Simulation summary

With DFT-r2SCAN, we obtain for NiSrC (space group C2/m) a mean atomic volume of 17 Å^3/atom.
With r²SCAN+U, we obtain for MoNiO3 (space group P6322) a total magnetic moment per atom of 0.0 Bohr magnetons per atom.
With a test of r²SCAN+U's magnetic order (no splitting calculated), we obtain for FeZnBaF7 (space group P21/c) an average altermagnetic splitting ⟨ΔE⟩ from HSE06 of 0.000 eV.
With r²SCAN+rVV10, we obtain for Mg5SiP2 (space group P-1) a total magnetic moment per atom of 0.0 Bohr magnetons per atom.
With DFT-r2SCAN, we obtain for the (1 0 0) surface plane of PtPd6Mg2 (space group P42/mnm) a surface energy γ of 1.6 J m-2.
Calculations on barium carbide (space group I4/mcm) with DFT-r2SCAN yield a calculated density of 4.48 g/cm^3, a decomposition energy (negative if stable) of 182 meV atom⁻¹ and an E_coh of 5.71 eV/atom. When BaC2 (I4/mmm) is measured, the density is 3.9 g/cm³ (X-ray density).
With r²SCAN+rVV10, we obtain for SnScBiO5 (space group P21/m) a total magnetic moment per atom of 0.0 Bohr magnetons per atom.
With DFT-r2SCAN, we obtain for Mg2BaSb2 (space group P-3m1) a total magnetic moment per atom of 0.0 Bohr magnetons per atom.
With DFT-r2SCAN, we obtain for the (331) surface of ScCo2Si (space group Fm-3m) an electron work function of 3.6 eV.
Calculations on Ti20CrAl11 (space group P4/mmm) with DFT-r2SCAN yield a mean atomic volume of 16 Å^3/atom.
With r²SCAN+U, we obtain for Ni2Gd2O5 (space group Pmc21) (remark: the magnetic order is undecided) a total magnetic moment per atom of 0.0 Bohr magnetons per atom.
Calculations on terbium monotelluride (space group P4/nmm) with DFT-r2SCAN yield a formation enthalpy of -1.6 eV/atom. Experimentally, TbTe (Fm-3m) has a formation enthalpy of -340 kJ/mol, or -1.762 eV/atom (powder, 298 K, EMF of concentration cells).